Simulation summary

1. TlRb2I2Br (P-3m1, #164): DFT (r2SCAN) ΔHf -1.45 eV per atom
2. AcIn (Pm-3m): DFT (r2SCAN) ΔHf -0.56 eV per atom
3. MgRb2GeCl6 (R-3, #148): r2SCAN+rVV10 static dielectric constant ε0 16.4
4. TlRbS2 (I4/mcm, #140): hybrid DFT (HSE06) calculated bandgap 2.37 eV
5. ZnBaF4 (Cmc2_1, #36): DFT (r2SCAN) calculated smallest direct gap 5.44 eV
6. ScPd5H4 (C2): phonons alone in PBEsol, at 300 K electronic mean free path ℓ at T = 300 K 10.6 nm
7. ZnCuBaAs2 (I-4m2, #119): DFT-PBEsol room-temperature resistivity 42.5 μΩ·cm
8. Ru2Ca2Si (Immm, #71): DFT (r2SCAN) avg. imaginary dielectric constant from band-to-band transitions (800–2500 nm) 31.7, mean absorption cross section per unit volume of a small sphere in water at wavelengths from 700 to 1350 nm 4.3 μm² per μm³, mean absorption cross section per unit volume of a small sphere in water at wavelengths from 400 to 700 nm 16.7 μm² per μm³
9. scheelite-type TcNaO4: DFT (r2SCAN) D_calc 3.74 g/cc, energy above the lowest-energy combination of other phases -143 meV per atom, crystal binding energy relative to isolated atoms 4.89 eV per atom
10. Y2Th3MoO12 (P4/nbm): DFT (r2SCAN) calculated smallest direct gap 2.59 eV, calculated band gap including spin-orbit coupling 2.50 eV
11. HBO2 (R3, #146): r2SCAN, static, by perturbation theory static powder d_eff 1.10 pm/V, largest static nonlinear optical coefficient d for parallel polarisations 1.54 pm/V
12. Lu5Hg2N5 (I4/mmm): r2SCAN+rVV10, from the optical spectrum free-carrier plasma energy 2.42 eV
13. HgBr (R-3m): optB86b-vdW D_calc 6.22 g/cc; vs expt.: HgBr (I4/mmm): density 7.51 g/cm³
14. BiI2Br (C2/m, #12): r2SCAN+D4 D_calc 5.38 g/cc, energy above the lowest-energy combination of other phases 32 meV per atom
15. rock-salt ScSb (Fm-3m): DFT (r2SCAN) atomic volume 25.5 Å³ per atom; vs expt.: volume 25.14 Å³/atom (diffraction)
16. Pd5SbAs (P4/mmm, #123): r2SCAN, for the best-conducting or the mean polarisation energy of the first plasmon for the polarisation of highest conductivity or averaged over polarisations 19.27 eV
17. Li2Zn3Ga (P63/mmc): DFT (r2SCAN) atomic volume 15.5 Å³ per atom
18. InAcSb2 (Cmcm, #63): DFT (r2SCAN) atomic volume 33.6 Å³ per atom
19. WNbO2Cl4 (P-1, #2): r2SCAN+rVV10 calculated bandgap 0.00 eV
20. LiYZnN2 (P3m1), element: Zn: r2SCAN, harmonic single-axis r.m.s. atomic displacement √⟨u²⟩ of Zn at T = 298 K (r2SCAN meta-GGA) 0.077 Å
21. LiTe3 (R-3m, #166): optB86b-vdW atomic volume 27.7 Å³ per atom; vs expt.: LiTe3 (P-3c1): volume 29.25 Å³/atom (diffraction)
22. Ga2NiCa (Cmcm, #63): r2SCAN, for the best-conducting or the mean polarisation (remark: above a zero of ε1 at 3.71 eV that is too damped to count) energy of the first plasmon for the polarisation of highest conductivity or averaged over polarisations 13.06 eV
23. Nb2NiS5 (Cmcm, #63): r2SCAN+rVV10 net spin moment 0.00 μB/atom
24. Ta2ZrC2 (R-3m, #166): phonons alone in PBEsol, at 300 K electronic mean free path ℓ at T = 300 K 16.3 nm